compound, space group, case, method, result, measured
SnMgO2, P4mm, at p = 2 GPa, PBE+D3(BJ), volume per atom 15.9 Å³/atom, -
Na3As-type trilithium phosphide, -, -, PBEsol, crystal density 1.500 g/cc; avg. NN distance rNN 2.458 Å; lattice parameter a 4.201 Å; cell parameter along the c axis 7.505 Å; mean distance d_avg of the 11 nearest atoms from the P site 2.604 Å, "density 1.43 g/cm³ (Na3As type, 298 K), a = 4.273, c = 7.595 Å (Na3As type)"
WMoTe4, P21/m, +1.6% biaxial strain in the (001) plane, r2SCAN, N(E) within ~0.4 eV of EF 0.302 states/eV per atom, -
SnY2NiS6, P-6m2, -, PET-OMat-S (machine-learned potential), frequency of the lowest Γ-point optical mode (negative values denote imaginary frequencies) -70.84 1/cm, -
purple plague (AuAl2), Fm-3m, lattice fixed to that of AuGa2, PBE, bulk modulus 72 GPa, -
Fe2KAs2, I4/mmm, -, PET-OMat-S (machine-learned potential), volume per atom 20.0 Å³/atom, -
thortveitite-type YDS, -, -3% (100) biaxial strain, PBEsol, volume per atom 12.5 Å³/atom, "unstrained Y2Si2O7 (C2/m): volume 12.91 Å³/atom (100 K, diffraction)"
Mo2W2S3Te5, Pm, -1.2% (001) biaxial strain, rev-vdW-DF2, volume per atom 22.1 Å³/atom, -